Calculated properties

PBEsol gives Mn3S2Se (No. 119) (non-spin-polarized) a cell volume per atom of 15.8 Å3/atom. PET-OMAD-S (machine-learned potential) gives zinc-blende ZnTe a cell volume per atom of 28.0 Å3/atom. In the lab, it shows a volume of 28.22 Å³/atom (diffraction). PBEsol predicts that TiMoS5 (Pmn21) has a cell volume per atom of 22.9 Å3/atom. PBEsol gives K3LiO2 (Pn-3m) (at 4 GPa) a cell volume per atom of 17.2 Å3/atom. PET-OMAD-S (machine-learned potential) gives TiSnPb2O6 (No. 14) ((001) in-plane biaxial strain of +1.5%) a cell volume per atom of 12.9 Å3/atom. GFN1-xTB (tight binding) predicts that InGa3N4 (P3m1) (-2% uniaxial strain along [0001]) has a cell volume per atom of 13.8 Å3/atom. PET-OMat-S (machine-learned potential) gives bcc elemental iron a cell volume per atom of 11.4 Å3/atom. As measured, it has a volume of 11.73 Å³/atom (diffraction). PET-MAD-S 1.6 (machine-learned potential) gives MoWTaP3 (No. 156) a cell volume per atom of 14.9 Å3/atom. optB88-vdW predicts that CdTlAg4La2 (No. 123) has a cell volume per atom of 23.7 Å3/atom. TPSS gives W3Ta4ZrC8 (No. 160) a cell volume per atom of 11.1 Å3/atom. PET-MAD-S 1.6 (machine-learned potential) gives SnMo2TiSe8 (No. 12) (uniaxial strain ∥ [001]: -3%) a cell volume per atom of 23.2 Å3/atom. SevenNet-0 (machine-learned potential) predicts that TaCrC2 (No. 166) has a cell volume per atom of 10.0 Å3/atom.